1. B4P2AsSb (space group Pmm2, no. 25), -1% axial strain in the [001] direction: r2SCAN (remark: without LO-TO splitting) highest phonon wavenumber at q = 0 (without LO–TO splitting) 746 cm⁻¹
2. BaSrHfZrO6 (space group P4/nmm), +4.5% shear strain between [001] and [110]: PBEsol mean nearest-neighbour distance 2.219 Å, shortest Zr–X distance (X in the first shell) 2.053 Å, longest center-to-vertex distance in the Zr coordination polyhedron 2.111 Å
3. SnIn3Ag3Sb (space group Pm, no. 6): PBE mean atomic volume 24.8 Å³ per atom
4. ordered PbHf0.5Ti0.5O3 (space group P4mm, no. 99), at a pressure of 15 GPa: PBE volume strain εV -9.505 %
5. PbGeSb2TeSe4 (space group Cm): revTPSS computed band gap Eg 0.25 eV
6. TiSTe, sheet, +2% biaxial strain in its plane: PBE (remark: doubtful) density of states within about 0.2 eV of the Fermi energy 0.324 states/eV per atom
7. ZrTi2O6 (space group C2), +1.5% biaxial strain in the (100) plane, other dimensions held: PBEsol electron band mass 1.16 m_e
8. Na2TaNbO6 (space group R3), +1.5% biaxial strain in the (0001) plane: SevenNet-0+D3(BJ) (machine-learned potential) mean atomic volume 12.3 Å³ per atom
9. ferroelectric orthorhombic ZrO2, -1.6% axial strain in the [001] direction: PBE (remark: doubtful) electron band mass 1.38 m_e
10. Al2NAs (space group P-4m2, no. 115): PET-OMAD-S (machine-learned potential) compression modulus 113 GPa
11. MgCa3F8 (space group Cmmm, no. 65), -2% isotropic strain within the (010) plane: HSE06@PBE computed direct band gap 8.880 eV
12. tetragonal TiBaO3 (space group P4mm, no. 99), +2.4% isotropic strain within the (110) plane: PBEsol electron band mass 0.66 m_e; vs measured: TiBaO3 (P4mm): electron mass 6.5 m_e (n-type)
13. ordered Sb2Se0.75S0.25 (space group P3m1, no. 156): LDA (remark: doubtful) density of states within about 0.4 eV of the Fermi energy 0.443 states/eV per atom
14. AuK2SbCl6 (space group Fm-3m, no. 225): r2SCAN direction-averaged hole mass mh (harmonic mean) 0.287 m_e
15. Al2ZnO4 spinel (space group Fd-3m, no. 227): rigid-ion Morse (force field) mean atomic volume 9.3 Å³ per atom; vs measured: volume 9.44 Å³/atom (diffraction)
16. 2H-GaCuO2, -0.5% isotropic strain within the (0001) plane: PBE (remark: without LO-TO splitting) highest phonon wavenumber at q = 0 (without LO–TO splitting) 719 cm⁻¹; vs measured: unstrained GaCuO2 (rhombohedral delafossite, R-3m): highest zone-centre phonon 729 cm⁻¹ (Raman spectroscopy)
17. In3PAs2 (space group Pmm2): GFN1-xTB (tight binding) mean atomic volume 27.5 Å³ per atom
18. GaCrZn2O5 (space group P6_3/mmc, no. 194): PBE+U largest local spin magnetic moment μ_spin 3.040 Bohr magnetons
19. Co2NiSi6 (space group P-3m1, no. 164): PBEsol mean atomic volume 12.6 Å³ per atom
20. MoCrB4 (space group P6/mmm), +1.5% uniaxial strain along [1-100]: PBE mean atomic volume 8.4 Å³ per atom
21. ordered Sn0.5Ge0.5C3 (space group P-42m, no. 111): LDA direction-averaged hole mass mh (harmonic mean) 0.422 m_e
22. NbLa3O7 (space group Cmcm, no. 63), +2.4% axial strain in the [100] direction: LDA (remark: doubtful) electron band mass 1.59 m_e
23. SnAlPtMn (space group F-43m, no. 216): PBE density of states within about 0.2 eV of the Fermi energy 0.563 states/eV per atom, average vF 3.008 10⁵ m/s, spin polarization near the Fermi level -35.90 %, largest local spin magnetic moment μ_spin 3.503 Bohr magnetons
24. GeSi2O6 (space group C222): MACE-MPA-0 (machine-learned potential) mean atomic volume 14.8 Å³ per atom
25. CrHg2O4 (space group I4/mmm, no. 139): PBE (remark: doubtful) largest local spin magnetic moment μ_spin 0.845 Bohr magnetons
26. Mn2Ti (space group P6_3/mmc, no. 194), +3% axial strain in the [1-100] direction: PBE density of states within about 0.4 eV of the Fermi energy 1.271 states/eV per atom
27. BiSbTe3, two-dimensional (2D) nanosheet: PBEsol (remark: without LO-TO splitting) highest phonon wavenumber at q = 0 (without LO–TO splitting) 171 cm⁻¹
28. GeWO5 (space group Pm, no. 6): mBJ computed band gap Eg 1.74 eV
29. InTiScC (space group P-6m2, no. 187), sheared by +3.6% between the [0001] and [11-20] axes: PBEsol mean nearest-neighbour distance 2.377 Å, shortest Ti–X distance (X in the first shell) 2.106 Å, longest center-to-vertex distance in the Ti coordination polyhedron 2.114 Å
30. MoCaO2S (space group P4/mmm, no. 123): MACE-MPA-0 (machine-learned potential) polycrystalline shear modulus in the Voigt-Reuss-Hill approximation 39.09 GPa, E_Hill 103.4 GPa, second-order elastic constant C11 272.1 GPa, second-order elastic constant C12 137.1 GPa, second-order elastic constant C13 13.87 GPa, second-order elastic constant C33 122.8 GPa
31. Pd (space group Fm-3m): PBE density of states within about 0.2 eV of the Fermi energy 2.227 states/eV per atom, average vF 2.756 10⁵ m/s, polycrystalline shear modulus in the Voigt-Reuss-Hill approximation 46.06 GPa, E_Hill 126.6 GPa, second-order elastic constant C11 200.9 GPa, second-order elastic constant C12 151.1 GPa; vs measured: shear modulus 44 GPa (fcc), Young's modulus 115 GPa (fcc, 293 K, static), C11 227.1 GPa (cubic, single crystal), C12 176 GPa (cubic, single crystal)
32. ordered CdS0.5Se0.5 (space group P3m1, no. 156): PBEsol direction-averaged hole mass mh (harmonic mean) 0.223 m_e